Calculated properties

In<sub>2</sub>GaAl<sub>3</sub>Sb<sub>6</sub> in Cm, Te<sub>Sb</sub> (site 3 of 6), 16.7% Te substitution
functional: PBEsol+D3
calculated gap between the highest occupied and lowest unoccupied levels: 0.000 eV

Cs<sub>2</sub>AgSbCl<sub>6</sub> (cesium silver antimony chloride) in I4/mmm, S<sub>Cl</sub>, on 1 of 18 sublattice sites
functional: PBE
remark: doubtful: it includes the strain energy of another functional's geometry
substitution energy: 2.07 eV

TiPd2Ag in Pmmn, (100) surface, 6.9 Å film
functional: PBE
D(E) averaged from about 0.2 eV below to about 0.2 eV above E<sub>F</sub>: 0.608 states/eV per atom

ordered Si<sub>0.5</sub>Ge<sub>0.25</sub>Sn<sub>0.25</sub> in Pmm2, neutral V<sub>Sn</sub>, in-plane biaxial strain of +2%, (001)-oriented ({001} in the tetragonal setting), supercell size 32 atoms
functional: PW91
calculated gap between the highest occupied and lowest unoccupied levels: 0.000 eV

scheelite zirconium germanate(001) slab, 5.3 Å slab
functional: rigid-ion Morse (force field)
E<sub>surf</sub>: 1.42 J m-2

WReO6 in P4/mmm, neutral W-on-Re antisite, 32-atom cell, from the pure elements
functional: PBE
remark: doubtful
formation energy: -2.23 eV

VOCl (vanadium(III) oxychloride), neutral v<sub>O</sub> in a sheet, simulation box of 24 atoms
functional: LDA
D(E) averaged from about 0.4 eV below to about 0.4 eV above E<sub>F</sub>: 0.847 states/eV per atom
DOS spin polarization near E<sub>F</sub>: 80.15 %
total spin moment per cell: 15.7 Bohr magnetons
maximum site-projected spin moment: 1.896 Bohr magnetons

hexagonal La2O3 in P-3m1, neutral O vacancy (4-fold site), 30-atom cell, La-rich
functional: PET-OMat-S (machine-learned potential)
formation energy: 0.79 eV

fluorite-type AuIn<sub>2</sub>(110) slab, 6.9 Å slab
functional: PBEsol
E<sub>surf</sub>: 0.71 J m-2

In<sub>3</sub>Al<sub>2</sub>GaZn<sub>3</sub>O<sub>12</sub> in Cm
functional: PBEsol
remark: doubtful: it includes the strain energy of another functional's geometry
energy relative to the composition-weighted average of InGaZnO<sub>4</sub> and InAlZnO<sub>4</sub> in their R3m forms: -2.295 meV atom⁻¹

rock-salt ScN in Fm-3m, (110) surface, 6.3 Å film
functional: revPBE
calculated electronic band gap: 0.93 eV
experiment: bulk ScN (rock salt, Fm-3m): band gap = 1.2 eV (ARPES)

ordered InSe<sub>0.5</sub>S<sub>0.5</sub> in R3m, freestanding sheet, N = 2 layers
functional: PBE
remark: doubtful
ionization potential (IP): 6.04 eV

ordered Sb<sub>2</sub>Se<sub>1.5</sub>Te<sub>1.5</sub> in Cm, freestanding sheet, N = 2 layers
functional: HSE06@PBE
calculated electronic band gap: 0.61 eV
experiment: bulk Sb2Se1.5Te1.5 (alloy): optical gap = 0.09 eV (optical properties)

GaAl<sub>2</sub>AsSb<sub>2</sub> in Imm2
functional: r²SCAN
cell length a: 4.255 Å
unit cell dimension b: 12.74 Å
cell length c: 5.996 Å
mass per unit volume: 4.518 g/cm3
average nearest-neighbor distance: 2.536 Å
shortest interatomic distance: 2.462 Å

In<sub>3</sub>Al<sub>2</sub>GaN<sub>6</sub>(010) slab in Cm, 14.9 Å slab
functional: r²SCAN
ionization potential (IP): 5.24 eV

VS2 in P-3m1, sheet, 1 layer
functional: PBE+D3(BJ)
workfunction: 5.43 eV